* HfTa₃SiC₂ (Cmcm, #63): MACE-MPA-0 (machine-learned potential) volume 14 Å³ per atom
* La2NiAl4Si2 (I4/mmm): PBEsol volume 19 Å³ per atom
* Zn7STe6 (I-4m2): r2SCAN volume 27 Å³ per atom
* Ca₃V₂O₇ (I4/mmm, #139): CHGNet 0.3.0 (machine-learned potential) volume 12 Å³ per atom
* RbKOsO₂F₄ (Cm, #8), at a pressure of 4 GPa: HSE06 volume 15 Å³ per atom
* CuNi₂InSb (P3m1, #156): mBEEF volume 16 Å³ per atom
* GaB₃N₄ (Imm2, #44), at a pressure of 8 GPa: r2SCAN+D4 volume 9 Å³ per atom
* Ba₂CaNbSe₆ (C2/m, #12): PBEsol volume 28 Å³ per atom
* MgCdS₂ (P4̄m2, #115): PBEsol+D3(BJ) volume 23 Å³ per atom
* CoIrGeSi₃ (R3m, #160): r2SCAN volume 14 Å³ per atom
* TiNb₂CrN₄ (R3m, #160): PET-OMat-S (machine-learned potential) volume 10 Å³ per atom
* LaPdGa (P6̄m2, #187): PBEsol volume 22 Å³ per atom
* Pt₂GeSi₂ (P6₃/mmc, #194): MACE-MPA-0 (machine-learned potential) volume 17 Å³ per atom
* C₉H₃F₂NO₂S (C2/c, #15): HSE06+D3(BJ) volume 12 Å³ per atom
* TiGaF₆ (R3̄, #148): PBEsol volume 13 Å³ per atom
* K₄TiVF₁₀ (C2/m, #12): MACE-MPA-0 (machine-learned potential) volume 18 Å³ per atom
* FeSnAl (I4mm, #107): PBEsol volume 15 Å³ per atom
* Cd₄SnS₅ (R3̄m, #166): vdW-DF-C09 volume 21 Å³ per atom
* In₄AlN₂As₃ (Cm, #8): r2SCAN volume 22 Å³ per atom
* W₄S₃Se₅ (Pm, #6), under biaxial strain of +1.6% in the (001) plane: GFN1-xTB (tight binding) volume 19 Å³ per atom
* C4H8N2O4 (C2/m), at 6 GPa: r2SCAN+D3(BJ) volume 8 Å³ per atom [observed: C4H8N2O4 (C2/m) at ambient pressure: volume = 9.35 Å³/atom (diffraction)]
* Sn₄Zn₄Te₃Se₅ (Cm, #8): rev-vdW-DF2 volume 29 Å³ per atom
* Ni₇Pd₂ (P6̄2m, #189): MACE-MPA-0 (machine-learned potential) volume 12 Å³ per atom
* 8H-zinc monosulfide (P6₃mc, #186), under biaxial strain of -2.4% in the (112̄0) plane: MACE-MPA-0 (machine-learned potential) volume 20 Å³ per atom [observed: unstrained ZnS (8-layer polytype, P63mc): volume = 19.71 Å³/atom (diffraction)]
* Ba2PtNiO6 (Fm-3m): r2SCAN volume 13 Å³ per atom
* SbPS (P4/nmm, #129): HSE06+D3(BJ) volume 19 Å³ per atom
* Cd₄PbTe₅ (R3̄m, #166), at a pressure of 3 GPa: PBEsol volume 27 Å³ per atom
* PdAl₆ (P4/mmm, #123): HSE12s+SOC volume 17 Å³ per atom
* Co₄Ga₃Al (R3̄m, #166), at a pressure of 1.5 GPa: HSE06 volume 11 Å³ per atom
* Zn₄S₂SeTe (Ama2, #40): Stillinger-Weber (force field) volume 23 Å³ per atom
* BeZn5S5Se (P3m1): PET-OMAD-S (machine-learned potential) volume 19 Å³ per atom
* NaAlSi (P4/nmm, #129), under biaxial strain of +2% in the (001) plane: vdW-DF-cx volume 22 Å³ per atom [observed: unstrained NaAlSi (P4/nmm): volume = 21.03 Å³/atom (diffraction)]